DFT results

At the HSE12 level, the tetragonal Sr2CuGaO3S(100) surface (space group No. 129) (9.6-Å-thick slab) shows a theoretical band gap of 1.5 eV. Experimentally, bulk Sr2CuGaO3S (P4/nmm) has a band gap of 2.43 eV (powder, diffuse reflectance).

According to r2SCAN+D3(BJ), a freestanding sheet of monoclinic InClBr2 (space group No. 5) (3L) has a cleavage energy E_cl of 0.2 J/m^2.